Simulation summary

Hf$_{2}$GaN in P6$_{3}$/mmc by HSE06 → theoretical band gap 0.00 eV
HfBeB4 in Cmmm by r²SCAN+rVV10 → theoretical band gap 0.00 eV
NaAgGeO3 in P212121 by HSE06 → theoretical band gap 2.84 eV
Ba$_{3}$Lu$_{2}$O$_{6}$ in I4/mmm by r²SCAN+rVV10 → theoretical band gap 2.68 eV
scheelite-type CaMoO4 in I41/a by HSE06 → theoretical band gap 4.85 eV; vs experiment: band gap 3.87 eV (powder, optical band gap)
Ba$_{4}$InTaO$_{8}$ in Cmmm by r2SCAN → theoretical band gap 3.90 eV
MgAl$_{2}$SiN$_{4}$ in I-42m by GW (G0W0 from r²SCAN) → theoretical band gap 5.29 eV
ordered Mg$_{0.5}$Cd$_{0.5}$Te in R3m by HSE06 → theoretical band gap 2.22 eV
Sr2FePdO6 in R-3 by HSE06 → theoretical band gap 0.00 eV
InSn$_{2}$Br$_{5}$ in I4/mcm by HSE06 → theoretical band gap 2.96 eV
Rb$_{2}$(SH)I in P2$_{1}$/m by G0W0 with spin-orbit coupling → theoretical band gap 5.97 eV
Tl$_{2}$Zn$_{3}$F$_{8}$ in R-3m by HSE06 → theoretical band gap 4.91 eV
normal spinel MgGa$_{2}$O$_{4}$ by HSE06 → theoretical band gap 5.14 eV
CuAu-ordered CuAlSe2 in P-4m2 by r2SCAN → theoretical band gap 1.19 eV; vs experiment: CuAlSe2 (I-42d): band gap 2.7 eV
beta-Ca$_{3}$Al$_{2}$N$_{4}$ by HSE06 → theoretical band gap 3.75 eV
SrPb$_{3}$S$_{4}$ in R-3m by an optimally tuned hybrid with spin-orbit coupling → theoretical band gap 0.98 eV
GeAsTe$_{3}$ in R-3 by HSE06 → theoretical band gap 0.67 eV
KMgAsO$_{4}$ in Pc by HSE06 → theoretical band gap 5.66 eV
Nb5Pt3 in Cmmm by r2SCAN → theoretical band gap 0.00 eV
Ti2B3 in Cmcm by r2SCAN → theoretical band gap 0.00 eV
Mg$_{2}$PtSn in P6$_{3}$/mmc by r2SCAN → theoretical band gap 0.00 eV
ScNiAsO in P4/nmm by r2SCAN → theoretical band gap 0.00 eV
CaCd$_{4}$S$_{5}$ in P3m1 by HSE06 → theoretical band gap 2.30 eV
Th4C3 in R-3m by r²SCAN+D4 → theoretical band gap 0.00 eV